orthorhombic VPd$_2$ [Immm] | AM05 | mean atomic volume 13.8 Å3/atom [measured: volume 14.18 Å³/atom (diffraction)]
rhombohedral ordered Sr$_{0.5}$Ca$_{0.5}$O [R$\bar{3}$m] | DFT-r2SCAN | mean atomic volume 15.5 Å3/atom
cubic TiRuAl$_2$ [F$\bar{4}$3m], (001) biaxial strain, ε = -1.2% | PBE0 | calculated direct band gap 1.548 eV
HfTiSi [Fmmm] | DFT-PBEsol | compression modulus 146 GPa